## Gd2 Mo2 O7 (No. 88)
r2SCAN+U results
bulk modulus K: 194 GPa
measured: Gd2 Mo2 O7 (Fd-3m): bulk modulus 151.8 GPa (powder, 295 K, synchrotron XRD in a diamond anvil cell)